First-principles data

| Crystal | Symmetry | Case | Method | Remark | Computed band gap [eV] | measured |
|---|---|---|---|---|---|---|
| Cu2ZnSnS2Te2 | Fmm2, no. 42 | at 2 GPa | HSE06 | - | 0.52 | - |
| SrCd2F6 | P-31m, no. 162 | - | vdW-DF3-opt2 | - | 3.85 | - |
| Pd2AsTe | P-6m2, no. 187 | - | HISS | - | 0.00 | - |
| MgCN2 | R-3m, no. 166 | - | LDA | - | 3.60 | - |
| Hg2Zn4TeSSe4 | C2, no. 5 | +3.6% shear, axes [100] and [010] | DD-r2SCANH | - | 1.40 | - |
| In4GaAlNP5 | Cm | - | r2SCAN0 | - | 0.79 | - |
| baddeleyite-type NbNO | P21/c | +0.5% biaxial strain in the (010) plane | PBEsol | - | 1.63 | NbNO (P21/c): band gap 2.1 eV (film) |
| BaCa2Mg | P4/mmm, no. 123 | - | HISS+SOC | - | 0.00 | - |
| Rb2Na2TiSe4 | C222, no. 21 | - | HSE06 | - | 2.95 | - |
| CaTlSCl | R3m | - | DSH | - | 4.00 | - |
| Sb2O3 | Fdd2 | - | r2SCAN | - | 3.28 | Sb2O3 (Fd-3m): optical gap 4.0 eV (roughly, for indirect transitions, at an unstated temperature, by optical measurements) |
| Mg2Sc2Zn | I4/mmm, no. 139 | - | r2SCAN+rVV10 | - | 0.00 | - |
| ScNbO4 | C2/m, no. 12 | - | r2SCAN | - | 3.73 | ScNbO4 (monoclinic wolframite-type, P2/c): band gap 4.8 eV (powder, UV-vis diffuse reflectance) |
| Co2NbSi2 | I4/mmm, no. 139 | - | HSE06 | - | 0.00 | - |
| NiSi2 | Fm-3m, no. 225 | +2.25% shear, axes [110] and [001] | HSE06 | - | 0.00 | - |
| Cu3In3SiSe8 | P-4 | - | r2SCAN+SOC | - | 0.63 | - |
| B3P2N | P3m1, no. 156 | - | r2SCAN | - | 0.67 | - |
| A15 V3Au | - | -1.2% isotropic strain within the (001) plane | r2SCAN | - | 0.00 | unstrained V3Au (A15, Pm-3n): band gap 0 eV (a metal, no gap) |
| HRhSe2 | Pmn21 | on the lattice of HRhS2 | LDA | - | 0.00 | - |
| α-Sn | Fd-3m, no. 227 | +2.4% isotropic strain within the (001) plane | HSE06 | doubtful | 0.36 | unstrained Sn (α, Fd-3m): band gap 0.0 eV (300 K) |
| Ba2LaTaO6 | R-3, no. 148 | -1.2% isotropic strain within the (10-10) plane | HSE06 | - | 5.11 | - |
| wulfenite (PbMoO4) | I41/a | - | B3LYP | - | 4.46 | - |
| YAgSn2S4 | P2/m, no. 10 | - | RS-DDH | - | 1.03 | - |
| CdAlSiN3 | P2_1, no. 4 | +1.5% isotropic strain within the (100) plane | LDA | - | 2.07 | - |
| TiHfSSe3 | P3m1, no. 156 | at 1.5 GPa | HSE12 | doubtful | 0.59 | - |
| Rh3Pt3Au2Zn4 | I4/mmm, no. 139 | uniaxial [001] strain of -2.4%, laterally clamped | r2SCAN | - | 0.00 | - |
| RbKPdBr4 | Pmmm, no. 47 | - | WC | - | 1.29 | - |
| In3GaAl2N6 | P3m1, no. 156 | -1.2% isotropic strain within the (0001) plane | DD-r2SCANH | - | 1.91 | - |
| SrBa3S4 | P4/mmm, no. 123 | - | r2SCAN | - | 2.59 | - |
| InTe | R3m, no. 160 | - | rev-vdW-DF2 | doubtful: the gap is so narrow that the bands may be crossed or inverted | 0.12 | InTe (I4/mcm): band gap 0.22 eV (polycrystal, optical absorption) |
| Sb2Te2SeS | P-1, no. 2 | - | LDA | - | 0.00 | - |
| WCu | P63/mmc | on the lattice of NbCu | TM | - | 0.00 | - |